Computed values

compound; symmetry; theory; remark; formation enthalpy [eV per atom]; measured
orthorhombic CdSnZn2Te4; Aem2; SevenNet-l3i5 (machine-learned potential); -; -0.36; -
orthorhombic LaGeNO2; Pmma; MACE-MPA-0 (machine-learned potential); -; -1.88; -
tetragonal Nd2MnIr4As3; P-4m2; MACE-MPA-0 (machine-learned potential); -; -0.68; -
hexagonal TaWSi; P-62m; r²SCAN; -; -0.44; -
monoclinic SnZnSeTe; P21/m; rev-vdW-DF2; -; -0.36; -
tetragonal In2GeTe; I-42d; r²SCAN; -; -0.25; -
tetragonal Na2AlH5; P4/mmm; PET-OMAD-S (machine-learned potential); -; -0.15; -
LuS; P63/mmc; r²SCAN; -; -2.08; LuS (Fm-3m): formation enthalpy = -416.6 kJ/mol (powder, 298 K, Knudsen effusion mass spectrometry with Gibbs-Duhem integration)
tetragonal RhPdP; P4/nmm; r²SCAN; -; -0.69; -
cubic AuPF6; Fm-3m; SevenNet-l3i5 (machine-learned potential); -; -2.01; -
Sr2CuWO6; I4/m; GGA-PBEsol; -; -2.30; -
orthorhombic Zr2Si; Pnma; rMS-RPBEl; doubtful: it includes the strain energy of another functional's geometry; -0.67; Zr2Si (CuAl2 type, I4/mcm): formation enthalpy = -50 kcal/mol (298 K)
tetragonal Au2CuPbSe4; I-42m; rMS-RPBEl; doubtful: it includes the strain energy of another functional's geometry; 0.01; -
hexagonal CsHfI3; P63/mmc; GGA-PBEsol; -; -1.15; -
cubic TaCo4Au; F-43m; r²SCAN; doubtful; -0.06; -
rhombohedral BaNiBr6; R-3m; r²SCAN; -; -1.22; -